GGA-PBEsol run on monoclinic Hf2Fe7 (C2/m), +1.12% shear strain between [100] and [010] finished: density of states within about 0.2 eV of the Fermi level = 0.992 states/eV per atom, spin polarisation near the Fermi level = -21.74 %, largest spin moment on one atom = 2.114 μB, energy relative to the unstrained cell = 0.294 meV/atom, shear stress = 0.637 GPa
r²SCAN run on orthorhombic Hf4N (Cmce), at 10 GPa finished: density of states within about 0.2 eV of the Fermi level = 0.508 states/eV per atom
r²SCAN run on Zn6NSbBi2 (Fm-3m) finished: density = 7.692 g/cm³, mean distance to the nearest neighbour = 2.351 Å, lattice constant a = 9.348 Å, mean distance from the Sb site to its 6 nearest neighbours = 2.641 Å
WC run on hexagonal ZrFe6P4 (P-6m2) finished: density of states within about 0.4 eV of the Fermi level = 0.745 states/eV per atom
CHGNet 0.3.0 (machine-learned potential) run on cubic HfNbF6 (Fm-3m), +1% biaxial strain in the (111) plane, other dimensions held finished: energy relative to the unstrained cell = 2.647 meV/atom, mean in-plane stress, positive in tension = 2.270 GPa
rVV10 run on cubic Ne (Im-3m), at 2 GPa finished: mean electron mass = 0.73 m_e; vs observed: Ne (solid, Fm-3m) at ambient pressure: electron mass 0.5 m_e (from Wannier series of CH3I impurity, impurity exciton spectra)
GGA-PBEsol run on monoclinic HgPbSSe (P2/m), at 4.5 GPa finished: theoretical band gap = 0.00 eV
PET-OMat-S (machine-learned potential) run on tetragonal RbNa2TcO4 (I-4) finished: elastic constant C44 = 17.61 GPa, Poisson's ratio (Hill average) = 0.306, longitudinal speed of sound in a polycrystal = 4.181 km/s, transverse speed of sound in a polycrystal = 2.210 km/s, elastic Debye temperature = 282.7 K
r²SCAN run on monoclinic BaRuO3 (P2_1/m) finished: volume = 13.9 Å³/atom; vs observed: BaRuO3 (R-3m): volume 13.78 Å³/atom (diffraction)
MACE-MPA-0 (machine-learned potential) run on orthorhombic Cd3ZnSe3Te (Pmm2) finished: shear modulus (Hill average) = 14.86 GPa, Young's modulus (Hill average) = 39.81 GPa, Poisson's ratio (Hill average) = 0.339, longitudinal speed of sound in a polycrystal = 3.398 km/s, transverse speed of sound in a polycrystal = 1.675 km/s, elastic Debye temperature = 180.1 K
LDA run on trigonal HfPtS4 (P-3m1) finished: theoretical band gap = 0.56 eV
r²SCAN run on tetragonal LaBiS (P4/nmm) finished: refractive index at 193 nm = 1.919, extinction coefficient at 193 nm = 2.175
r²SCAN run on hexagonal InGaTe3 (P6_3/mmc) finished: volume = 32.3 Å³/atom
GGA-PBEsol run on tetragonal Na2MnSnSe4 (I-4), -2.4% uniaxial strain along [001] finished: volume = 27.9 Å³/atom
DD-RSH-CAM run on triclinic C13H16Ru (P-1), at 4 GPa finished: theoretical smallest direct gap = 5.401 eV
HISS run on monoclinic Hf4Co3Au (Pm) (remark: doubtful: it relaxed to a cell whose proportions differ from the given one's by over 8%) finished: theoretical band gap = 0.00 eV
optPBE-vdW run on monoclinic YGe2 (C2/m) finished: volume = 22.5 Å³/atom
PBEsol+DMFT run on tetragonal Ta6VCrMn8 (I4/mmm) finished: largest lasting moment of a d shell in the paramagnet = 0.467 μB, largest instantaneous moment of a d shell = 2.106 μB, mass enhancement of the quasiparticles = 1.297
HSE06 run on rhombohedral Be2Zn3S5 (R3m), on the lattice of Be2Zn3Se5 finished: theoretical band gap = 3.27 eV
r²SCAN-L run on α-Sr2CrO4 (I4/mmm), spins parallel finished: density of states within about 0.4 eV of the Fermi level = 0.349 states/eV per atom, spin polarisation near the Fermi level = 99.35 %, largest spin moment on one atom = 1.861 μB
mTASK run on tetragonal La2CrAlO6 (P4/mmm) (remark: not the ground state) finished: theoretical band gap = 1.71 eV
LDA run on cubic PuIn3 (Pm-3m) finished: density of states within about 0.4 eV of the Fermi level = 1.537 states/eV per atom, largest spin moment on one atom = 5.121 μB
PET-OMat-S (machine-learned potential) run on orthorhombic Y3ZrAs4 (Cmmm) finished: lowest optical phonon at the zone centre (negative if imaginary) = 91.68 cm⁻¹
GGA-PBEsol run on cubic Sr2LuFeO6 (Fm-3m), -2% biaxial strain in the (001) plane (remark: not the ground state) finished: net moment = 0.30 μB/atom
GGA-PBEsol run on rhombohedral InGaZnO4 (R3m), +1.5% biaxial strain in the (11-20) plane finished: mean electron mass = 0.18 m_e; vs observed: unstrained InGaZnO4 (amorphous): electron mass 0.34 m_e
PBEsol+U+SOC run on cubic LuOH (F-43m) finished: mean electron mass = 0.56 m_e
MACE-MPA-0 (machine-learned potential) run on Pd6Ga (R-3) finished: energy of formation = -0.22 eV/atom
GGA-PBEsol run on tetragonal Mn2Zr2CGe2 (I4/mmm) finished: shear modulus (Hill average) = 105.6 GPa, Young's modulus (Hill average) = 264.5 GPa, elastic constant C11 = 347.6 GPa, elastic constant C12 = 141.2 GPa, elastic constant C13 = 70.58 GPa, elastic constant C33 = 347.2 GPa
r²SCAN run on hexagonal LaYNi4Ga2 (P-6m2) finished: elastic constant C33 = 114.8 GPa, elastic constant C44 = 22.16 GPa, Poisson's ratio (Hill average) = 0.331, longitudinal speed of sound in a polycrystal = 4.433 km/s, transverse speed of sound in a polycrystal = 2.228 km/s, elastic Debye temperature = 287.7 K
GGA-PBEsol run on cubic ordered Mg0.25Zn0.75Se (P-43m) finished: energy of formation = -0.79 eV/atom
EAM (force field) run on Ni2Cu7 (P-31m) finished: lowest optical phonon at the zone centre (negative if imaginary) = 96.15 cm⁻¹
r²SCAN+D3(BJ) run on monoclinic C10H4Cl2N4Se4 (P2_1/c) finished: hole mass (harmonic mean over directions) = 1.648 m_e